Calculated properties

crystal & symmetry & system & theory & remark & result & experiment \\
\hline
Al$_{2}$FeRu & P4/mmm, #123 & under 4 GPa pressure & optB86b-vdW & - & D(E) averaged from about 0.2 eV below to about 0.2 eV above E$_{F}$ 0.940 states/eV per atom; average electron speed at the Fermi level 3.524 10⁵ m/s; degree of spin polarisation around E$_{F}$ -44.61 % & - \\
PdPtFe$_{2}$ & P4/mmm, #123 & (100) in-plane biaxial strain of -1% & DFT-PBE & - & D(E) averaged from about 0.2 eV below to about 0.2 eV above E$_{F}$ 0.605 states/eV per atom; average electron speed at the Fermi level 4.294 10⁵ m/s; degree of spin polarisation around E$_{F}$ -49.08 %; largest on-site spin moment 2.898 Bohr magnetons; ΔE vs. the undeformed cell 1.917 meV atom⁻¹; ⟨σ$_{∥}$⟩ (tension positive) -2.392 GPa & - \\
FeBr$_{2}$ (ferrous bromide) & - & freestanding sheet & optB88-vdW & doubtful & D(E) averaged from about 0.2 eV below to about 0.2 eV above E$_{F}$ 1.020 states/eV per atom & - \\
RuNb & P4/mmm, #123 & under 5 GPa pressure & vdW-DF-C09 & doubtful: the average over energy may be far from the value at the Fermi level itself, and can even change the other way & D(E) averaged from about 0.2 eV below to about 0.2 eV above E$_{F}$ 1.141 states/eV per atom & - \\
OsNiCl$_{6}$ & C2, #5 & - & PBE+D3(BJ) & - & D(E) averaged from about 0.2 eV below to about 0.2 eV above E$_{F}$ 0.515 states/eV per atom; largest on-site spin moment 1.282 Bohr magnetons & - \\
CoRu$_{2}$Mn & Imm2, #44 & cell parameters taken from MnFe$_{2}$Co & DFT-PBE & - & D(E) averaged from about 0.2 eV below to about 0.2 eV above E$_{F}$ 1.115 states/eV per atom; average electron speed at the Fermi level 2.740 10⁵ m/s; degree of spin polarisation around E$_{F}$ -0.09 %; largest on-site spin moment 2.155 Bohr magnetons & - \\
cubic lutetium dihydride & - & - & DFT-PBEsol & - & D(E) averaged from about 0.2 eV below to about 0.2 eV above E$_{F}$ 0.192 states/eV per atom; average electron speed at the Fermi level 7.194 10⁵ m/s; ħω_p (directional average) 5.124 eV; directionally averaged resistivity–mean free path product 13.77 10⁻¹⁶ Ω m² & - \\
CoNiSi$_{2}$ & P4/mmm, #123 & cell parameters taken from RuCoSi$_{2}$ & BLYP & - & D(E) averaged from about 0.2 eV below to about 0.2 eV above E$_{F}$ 0.607 states/eV per atom; average electron speed at the Fermi level 3.991 10⁵ m/s & - \\
AgSe$_{3}$ & P4/mmm, #123 & - & PBE+D3(BJ) & - & D(E) averaged from about 0.2 eV below to about 0.2 eV above E$_{F}$ 0.435 states/eV per atom; average electron speed at the Fermi level 10.74 10⁵ m/s & - \\
VWC2 & Pmm2 & - & AM05 & - & D(E) averaged from about 0.2 eV below to about 0.2 eV above E$_{F}$ 0.749 states/eV per atom; average electron speed at the Fermi level 2.967 10⁵ m/s & - \\
orthorhombic nickel germanide & Pnma, #62 & strained +4.5% in shear between [001] and [100] & DFT-PBEsol & - & D(E) averaged from about 0.2 eV below to about 0.2 eV above E$_{F}$ 0.303 states/eV per atom; ΔE vs. the undeformed cell 9.842 meV atom⁻¹; tangential stress 5.273 GPa & - \\
ZnY & Pm$\bar{3}$m, #221 & cell parameters taken from YCu & WC & - & D(E) averaged from about 0.2 eV below to about 0.2 eV above E$_{F}$ 1.166 states/eV per atom; average electron speed at the Fermi level 2.725 10⁵ m/s & - \\
Au$_{6}$PdPt & P4/mmm, #123 & - & WC & - & D(E) averaged from about 0.2 eV below to about 0.2 eV above E$_{F}$ 0.441 states/eV per atom & - \\
SnSeTe & P3m1, #156 & under biaxial strain of +2% in the (0001) plane, other dimensions fixed & PBE+D3(BJ) & - & D(E) averaged from about 0.2 eV below to about 0.2 eV above E$_{F}$ 0.539 states/eV per atom; average electron speed at the Fermi level 6.960 10⁵ m/s; ΔE vs. the undeformed cell 7.422 meV atom⁻¹; ⟨σ$_{∥}$⟩ (tension positive) 2.203 GPa & - \\
Fe (iron) & Im$\bar{3}$m, #229 & - & DFT-PBE & - & D(E) averaged from about 0.2 eV below to about 0.2 eV above E$_{F}$ 0.958 states/eV per atom; average electron speed at the Fermi level 3.945 10⁵ m/s; degree of spin polarisation around E$_{F}$ 47.57 %; largest on-site spin moment 2.224 Bohr magnetons & ordered moment = 2.18 μB (for Fe, spin moment, 3d plus 4s, neutron diffraction) \\
MoTaS$_{4}$ & Pm, #6 & - & DFT (LDA) & - & D(E) averaged from about 0.2 eV below to about 0.2 eV above E$_{F}$ 0.452 states/eV per atom & - \\
TaSi$_{4}$C$_{5}$ & P3m1, #156 & under biaxial strain of +1.5% in the (0001) plane, other dimensions fixed & DFT-PBEsol & - & D(E) averaged from about 0.2 eV below to about 0.2 eV above E$_{F}$ 0.257 states/eV per atom; ΔE vs. the undeformed cell 8.201 meV atom⁻¹; ⟨σ$_{∥}$⟩ (tension positive) 7.802 GPa & - \\
NiCo$_{3}$Ru$_{4}$ & P4/mmm, #123 & - & DFT-PBEsol & - & D(E) averaged from about 0.2 eV below to about 0.2 eV above E$_{F}$ 1.638 states/eV per atom; degree of spin polarisation around E$_{F}$ -35.59 %; largest on-site spin moment 1.430 Bohr magnetons & - \\
NiCrAs & P$\bar{6}$2m, #189 & - & DFT-r2SCAN & doubtful & D(E) averaged from about 0.2 eV below to about 0.2 eV above E$_{F}$ 0.261 states/eV per atom; degree of spin polarisation around E$_{F}$ 0.67 % & - \\
Ru$_{3}$Se$_{4}$ & - & freestanding sheet & PW91 & - & D(E) averaged from about 0.2 eV below to about 0.2 eV above E$_{F}$ 0.762 states/eV per atom & - \\
MoCrB$_{8}$ & C2/m, #12 & (010) in-plane biaxial strain of +3% & DFT-PBE & - & D(E) averaged from about 0.2 eV below to about 0.2 eV above E$_{F}$ 0.091 states/eV per atom & - \\
Zr (zirconium) & Ibam, #72 & - & SCAN & - & D(E) averaged from about 0.2 eV below to about 0.2 eV above E$_{F}$ 1.029 states/eV per atom & - \\
PtSmSi$_{3}$ & I4mm, #107 & (001) in-plane biaxial strain of -1% & DFT-PBE & - & D(E) averaged from about 0.2 eV below to about 0.2 eV above E$_{F}$ 1.738 states/eV per atom; degree of spin polarisation around E$_{F}$ 84.06 %; largest on-site spin moment 5.390 Bohr magnetons; ΔE vs. the undeformed cell 1.890 meV atom⁻¹; ⟨σ$_{∥}$⟩ (tension positive) -1.643 GPa & - \\
TiMoS4 & P-6m2 & - & LAK & doubtful: the average over energy may be far from the value at the Fermi level itself, and can even change the other way & D(E) averaged from about 0.2 eV below to about 0.2 eV above E$_{F}$ 0.138 states/eV per atom & - \\
PtMo & P$\bar{6}$m2, #187 & - & DFT-r2SCAN & - & D(E) averaged from about 0.2 eV below to about 0.2 eV above E$_{F}$ 0.729 states/eV per atom; average electron speed at the Fermi level 5.867 10⁵ m/s & - \\
ReVS₂Te₂ & P6̄m2, No. 187 & - & DFT (LDA) & - & D(E) averaged from about 0.2 eV below to about 0.2 eV above E$_{F}$ 0.535 states/eV per atom & - \\
B1 scandium monosulfide & - & (001) in-plane biaxial strain of +1% & SCAN & - & D(E) averaged from about 0.2 eV below to about 0.2 eV above E$_{F}$ 0.526 states/eV per atom; average electron speed at the Fermi level 7.337 10⁵ m/s; ΔE vs. the undeformed cell 1.688 meV atom⁻¹; ⟨σ$_{∥}$⟩ (tension positive) 2.453 GPa & - \\
CoSc$_{2}$SiP$_{4}$ & P$\bar{6}$m2, #187 & - & TPSS & - & D(E) averaged from about 0.2 eV below to about 0.2 eV above E$_{F}$ 0.786 states/eV per atom & - \\
Zr2Si3C2Ge3 & R3m & - & DFT-r2SCAN & - & D(E) averaged from about 0.2 eV below to about 0.2 eV above E$_{F}$ 0.533 states/eV per atom & - \\
RuNiGe2 & P21/m & -1.2% biaxial strain in the (001) plane & rSCAN & - & D(E) averaged from about 0.2 eV below to about 0.2 eV above E$_{F}$ 0.281 states/eV per atom; ΔE vs. the undeformed cell 3.310 meV atom⁻¹; ⟨σ$_{∥}$⟩ (tension positive) -3.156 GPa & - \\
orthorhombic osmium diboride & Pmmn, #59 & under 4 GPa pressure & DFT-r2SCAN & - & D(E) averaged from about 0.2 eV below to about 0.2 eV above E$_{F}$ 0.185 states/eV per atom; melting temperature T$_{m}$ 2209 K & OsB2 (Pmmn) at ambient pressure: melting point = 2140 K (roughly) \\
ordered Hf$_{0.5}$Zr$_{0.5}$N & P$\bar{6}$m2, #187 & - & DFT-PBE & - & D(E) averaged from about 0.2 eV below to about 0.2 eV above E$_{F}$ 0.772 states/eV per atom; average electron speed at the Fermi level 2.977 10⁵ m/s & - \\